DFT results

* Au (Fm-3m): PBE DOS within ~0.2 eV of EF 0.292 states/eV per atom, average vF 13.24 10⁵ m/s, GH 18.32 GPa, aggregate Young's modulus Y (VRH) 52.67 GPa, c11 154.4 GPa, c12 132.9 GPa [experiment: shear modulus = 27 GPa (polycrystal, pure, annealed), Young's modulus = 78 GPa (isotropic), C11 = 192.9 GPa (fcc, single crystal, 298 K, adiabatic), C12 = 157 GPa (fcc)]
* As2 K1 Pd2 (P4/mmm): PBE c33 43.76 GPa, c44 31.86 GPa, ν (Hill average) 0.292, longitudinal wave velocity of the polycrystalline aggregate 3.261 km/s, vt (polycrystal) 1.766 km/s, θD^el 212.5 K
* BiGaSe2Te (P3m1), at 1 GPa: r²SCAN+D3(BJ) volume change -2.714 %
* Hf2 Zn1 (I4/mmm): PBEsol volume per atom 18.8 Å³/atom
* Si7 Sn1 (R3m), -2% equibiaxial strain in (0001): PET-OMAD-S (machine-learned potential) strain-induced change in total energy 8.983 meV atom⁻¹, mean in-plane normal stress in the tension-positive convention -3.392 GPa
* Be3 Na2 S4 (P-6m2), +1.2% equibiaxial strain in (0001): PBEsol lattice parameter a 7.041 Å, c lattice constant 4.250 Å, ρ 1.832 g/cm^3, mean nearest-neighbor separation 2.225 Å, shortest S–X distance (X in the first shell) 2.017 Å, maximum first-shell bond length around sulfur 2.053 Å
* ScLuBiAlO6 (R3): PBE lowest zone-centre optic mode frequency (negative when imaginary) 108.7 1/cm
* Nb1 Se4 W1 (P-6m2): PBEsol DOS within ~0.2 eV of EF 0.460 states/eV per atom
* wurtzite ZnTe (P63mc), +1% (0001) biaxial strain, out-of-plane dimension fixed: PBE lowest zone-centre optic mode frequency (negative when imaginary) 39.38 1/cm
* Ga1 In1 O3 (P63/mmc): PBEsol ΔEf -1.78 eV atom⁻¹
* Mg1 O2 Zn1 (P3m1), at p = 10 GPa: LDA calculated smallest direct gap 1.587 eV [experiment: Mg1 O2 Zn1 (alloy, P63mc): band gap = 4.5 eV (film)]
* Ge1 La2 O7 Si1 (Cm): r2SCAN ρ 4.851 g/cm^3, mean nearest-neighbor separation 1.810 Å, lattice parameter a 7.355 Å, lattice constant b 9.555 Å, c lattice constant 4.868 Å, lattice angle β of the conventional cell 101.0 °